{"compound": "ordered Si₀.₅Sn₀.₅", "space_group": "Cm, monoclinic", "system": "(001) biaxial strain, ε = -0.75%", "method": "PET-OMAD-S (machine-learned potential)", "V/N [Å³ per atom]": 26}
{"compound": "NaCdBO₃", "space_group": "C2/c, monoclinic", "method": "PBEsol", "V/N [Å³ per atom]": 12}
{"compound": "EuSrTi₂O₆", "space_group": "I4̄2m, tetragonal", "system": "(100) biaxial strain, ε = +2%", "method": "PBEsol", "V/N [Å³ per atom]": 12}
{"compound": "MgHg3", "space_group": "Pm-3m", "method": "PBEsol", "V/N [Å³ per atom]": 22}
{"compound": "Ba₂LaNbO₆", "space_group": "C2/m, monoclinic", "method": "PET-OMat-S (machine-learned potential)", "V/N [Å³ per atom]": 17, "experimental value": "volume 15.61 Å³/atom (300 K, diffraction)"}
{"compound": "RbLiS", "space_group": "P6₃/mmc, hexagonal", "method": "PET-OMAD-S+D3(BJ) (machine-learned potential)", "V/N [Å³ per atom]": 23, "experimental value": "RbLiS (P4/nmm): volume 23.67 Å³/atom (diffraction)"}
{"compound": "NaMn7O7F", "space_group": "P3m1", "system": "+1.6% uniaxial strain along [0001]", "method": "PBE", "remark": "not the ground state", "V/N [Å³ per atom]": 14}
{"compound": "ZrSnS₄", "space_group": "P3̄m1, trigonal", "method": "PBE+D3(BJ)", "V/N [Å³ per atom]": 22}